Simulation summary

In experiments on CoV2O6 (C2/m), the saturation moment per atom is 0.5 μB (powder, in a saturating field, 2 K, SQUID-VSM). cobalt(II) metavanadate in C2/m was studied in TPSSh, where its total magnetic moment per atom equals 0.33 μ_B/atom.

ZrNbVN3 (zirconium niobium vanadium nitride) in P6_322 was studied in hybrid DFT (HSE06), where its total magnetic moment per atom equals 0.15 μ_B/atom.

Zr2VSi2Ge in Cmmm was studied in PBEsol+SOC, where its total magnetic moment per atom equals 0.14 μ_B/atom.

copper(II) metasilicate in Pmma (uniaxial [010] strain of -1.5%) was studied in r2SCAN+D3(BJ) (remark: not the ground state), where its total magnetic moment per atom equals 0.20 μ_B/atom.

Within r2SCAN-L, the Mn-Pt-Ga compound MnPt2Ga in P4/mmm (remark: not the ground state) is found to have a total magnetic moment per atom of 1.05 μ_B/atom.

Within hybrid DFT (HSE06), the Ru-Co-Al compound RuCoAl in Cmcm (+0.8% equibiaxial strain in (001)) is found to have a total magnetic moment per atom of 0.96 μ_B/atom.

Nb5Fe in P4/mmm (-0.8% biaxial strain in the (001) plane) was studied in hybrid DFT (HSE06), where its total magnetic moment per atom equals 0.08 μ_B/atom.

FeRh3Ga2 in P4/mmm was studied in DFT (r2SCAN), where its total magnetic moment per atom equals 0.73 μ_B/atom.